DFT results

Calculations on InAl2PAs2 [P3m1, no. 156] with TM yield a volume of 23.4 Å³ per atom. Calculations on LiSnF3 [R3m, no. 160] (on the lattice of LiGeF3) with HSE06+BSE yield a binding energy of the lowest direct exciton of 0.636 eV, an energy of the lowest bright exciton of 4.441 eV and a refractive index at 589 nm with excitons of 1.992. Calculations on CsPbBr3 [I4/mcm] (+1.6% biaxial strain in the (110) plane) with r2SCAN meta-GGA yield an energy relative to the unstrained cell of 3.066 meV/atom and a mean in-plane stress, positive in tension of 0.731 GPa. Calculations on Sc2In2O [R-3m, no. 166] with DFT (PBEsol) yield a computed band gap of 0.00 eV. With r2SCAN meta-GGA, we obtain for CaHfSb [P4/nmm] a volume of 26.2 Å³ per atom. With DFT (PBEsol), we obtain for WHfTiO6 [P1] a mean distance from Hf to its 4 nearest neighbours of 1.943 Å. With Stillinger-Weber (force field), we obtain for Hg2Zn3S5 [R3m, no. 160] (remark: without LO-TO splitting) a highest zone-center phonon of 454 cm⁻¹. Calculations on Rb2HfIBr5 [I4mm, no. 107] (+2.25% shear strain between [110] and [001]) with r2SCAN0 yield a computed band gap of 4.72 eV. With EAM (force field), we obtain for MgZr6Al [P4/mmm, no. 123] a lowest optical phonon at the zone centre (negative if imaginary) of 88.57 cm⁻¹. With r2SCAN meta-GGA, we obtain for CaHfGeO5 [C2/c, no. 15] (+3% biaxial strain in the (001) plane, other dimensions held) a mean distance to the nearest neighbour of 1.895 Å, a shortest distance from Ca to its first shell of neighbours of 2.274 Å and a longest distance from Ca to its first shell of neighbours of 2.737 Å. Calculations on Hg2V2O7 [C2/m, no. 12] with r2SCAN meta-GGA yield a formation energy of -1.77 eV per atom. With DFT (PBEsol), we obtain for HfZrCu2 [P4mm, no. 99] an elastic constant C13 of 113.0 GPa, an elastic constant C33 of 190.2 GPa, an elastic constant C44 of 72.45 GPa, a Drude plasma energy (mean over directions) of 4.948 eV, a Drude plasma energy (in the basal plane) of 5.214 eV and a Drude plasma energy (along c) of 4.366 eV. Calculations on YLuBiO2 [I4mm, no. 107] with HSE06 hybrid DFT yield a volume of 19.7 Å³ per atom. With r2SCAN meta-GGA, we obtain for GdZn2Al2 [I4/mmm, no. 139] (remark: without LO-TO splitting) a highest zone-center phonon of 296 cm⁻¹. With r2SCAN meta-GGA, we obtain for γ′-TiCo3 (+2.4% biaxial strain in the (110) plane, other dimensions held) (remark: doubtful) a density of states within about 0.2 eV of the Fermi level of 0.826 states/eV per atom, a mean Fermi velocity of 2.703 10⁵ m/s, a spin polarisation near the Fermi level of -93.28 %, a largest spin moment on one atom of 1.368 μB, an energy relative to the unstrained cell of 18.36 meV/atom and a mean in-plane stress, positive in tension of 9.952 GPa. Calculations on Hg4Zn2SeTe5 [Cm, no. 8] with DFT-LDA (remark: doubtful: it includes the strain energy of another functional's geometry) yield a formation energy of -0.13 eV per atom. With PET-OMAD-S (machine-learned potential), we obtain for TaSi5C6 [P3m1] (remark: doubtful: the cell is unstable against strain in DFT) a shear modulus (Hill average) of 106.4 GPa, a Young's modulus (Hill average) of 272.9 GPa, an elastic constant C11 of 418.4 GPa, an elastic constant C12 of 102.0 GPa, an elastic constant C13 of 93.57 GPa and an elastic constant C33 of 465.5 GPa. Calculations on silver metaborate [I-42d, no. 122] with HSE12s yield a computed smallest direct gap of 3.708 eV. Calculations on CdMg3ZnS2Te3 [Cm] (-1.6% biaxial strain in the (001) plane) with r2SCAN meta-GGA yield a longest distance from Te to its first shell of neighbours of 2.831 Å and a strain normal to the (001) plane of 1.829 %. Calculations on NaMgAs [R-3m, no. 166] with r2SCAN+rVV10 (remark: doubtful: it includes the strain energy of another functional's geometry) yield a formation energy of -0.77 eV per atom. With DFT (PBEsol), we obtain for CdZrPbO5 [P-1] an electron effective mass of 0.32 electron masses. Calculations on delafossite silver indium oxide (-2% uniaxial strain along [11-20]) with r2SCAN meta-GGA (remark: without LO-TO splitting) yield a highest zone-center phonon of 615 cm⁻¹. In experiments on unstrained AgInO2 (3-layer polytype, R-3m), the highest zone-centre phonon is 614 cm⁻¹ (powder, Raman). With HSE06 hybrid DFT, we obtain for HfZr2MoN4 [Pmmm, no. 47] (remark: doubtful: it includes the strain energy of another functional's geometry) a formation energy of -1.40 eV per atom. Calculations on PbSn4SeTe4 [I4mm, no. 107] (+1% biaxial strain in the (100) plane) with DFT-LDA yield an energy relative to the unstrained cell of 1.411 meV/atom and a mean in-plane stress, positive in tension of 0.720 GPa. With SevenNet-l3i5 (machine-learned potential), we obtain for ZrAuAg4 [P6/mmm] a lowest optical phonon at the zone centre (negative if imaginary) of 21.80 cm⁻¹. Calculations on Bi7SbSe12 [Pm, no. 6] with rVV10 yield a bulk modulus of 31 GPa. With r2SCAN meta-GGA, we obtain for InAl6N7 [R3m, no. 160] a transverse speed of sound in a polycrystal of 5.285 km/s and an elastic Debye temperature of 783.8 K. Calculations on PtNiSi4 [R-3m] with DFT-LDA yield a volume of 14.3 Å³ per atom. Calculations on RaS2 [C2/c, no. 15] with DFT (PBEsol) yield a formation energy of -1.40 eV per atom. Calculations on HfSeTe [P3m1, no. 156] (+2% biaxial strain in the (0001) plane) with r2SCAN+rVV10 yield a volume of 28.9 Å³ per atom. Calculations on VTa4TiC6 [P-3m1] with DFT (PBEsol) yield an elastic constant C33 of 556.2 GPa, an elastic constant C44 of 252.4 GPa, a Poisson's ratio (Hill average) of 0.221, a longitudinal speed of sound in a polycrystal of 7.211 km/s, a transverse speed of sound in a polycrystal of 4.315 km/s and an elastic Debye temperature of 650.5 K. Calculations on NbRuRhAl [P4mm, no. 99] with PET-MAD-S 1.6 (machine-learned potential) yield a formation energy of -0.67 eV per atom.